Computed values

compound	symmetry	case	functional	remark	result	expt.
Mg2GeO4	Fd-3m	at 3 GPa	PET-OMat-S (machine-learned potential)	-	volume 10.2 Å³ per atom	Mg2GeO4 (Fd-3m) at ambient pressure: volume = 10.01 Å³/atom (diffraction)
BaPtO3 (barium platinate)	Cmcm	-	DFT-LDA	-	volume 13.2 Å³ per atom	-
Ti2Rh2AsP	P-4m2	on the lattice of Zr2Rh2AsP	DFT (PBEsol)	doubtful	ε(0) 30.6	-
LiAgCu	Imm2	-	SevenNet-l3i5 (machine-learned potential)	-	formation energy -0.08 eV atom⁻¹	-
NaCl-type chromium monocarbide	-	-1.6% biaxial strain parallel to (110)	PET-OMat-S (machine-learned potential)	without LO-TO splitting	top zone-centre optical mode 481 1/cm	-
YCuNiB2C	I-4m2	-	r2SCAN meta-GGA	-	formation energy -0.46 eV atom⁻¹	-
TiZrBi	I4/mmm	-	PET-OMAD-S (machine-learned potential)	-	min. optical phonon freq. at Γ (imag. as negative) 67.32 1/cm	-
Au2In2Sb	P-3m1	-3% axial strain in the [11-20] direction	r2SCAN+D4	-	density of states within about 0.2 eV of the Fermi energy 0.375 states/eV per atom	-
Cd2SnZn2Te5	Imm2	-	MACE-MPA-0 (machine-learned potential)	without LO-TO splitting	top zone-centre optical mode 157 1/cm	-
ordered In0.5Ga0.5P	P3m1	under 1.5 GPa	DFT-LDA	-	volume 21.9 Å³ per atom	-
Cs3RbSb2F10	Amm2	-	DFT (PBEsol)	-	mean electronic dielectric constant ε∞ 2.503; isotropically averaged refractive index n(λ → ∞) 1.582	-
CH2N4	P1	under 2 GPa	r2SCAN+D3(BJ)	without LO-TO splitting	top zone-centre optical mode 3317 1/cm	-
ordered Sr0.5Ca0.5O	P4/mmm	-	DFT (PBEsol)	-	min. optical phonon freq. at Γ (imag. as negative) 132.7 1/cm; orientation-averaged phonon thermal conductivity at 300 K 6.133 W m⁻¹ K⁻¹; phonon thermal conductivity perpendicular to the c-axis at 300 K 6.223 W m⁻¹ K⁻¹; directionally averaged lattice thermal conductivity at 300 K without isotope scattering 6.155 W m⁻¹ K⁻¹	-
NaCaLaF6	P3	-3% biaxial strain in the (0001) plane, other dimensions held	vdW-DF3-opt1	-	calculated Eg 7.33 eV	-
Ni2Co3Pd	P-6m2	-	DFT (PBEsol)	-	calculated Eg 0.00 eV	-
Cs2TeCl4I2	I4/mmm	at 3 GPa	DD-RSH-CAM	-	calculated minimum vertical band gap 2.797 eV	-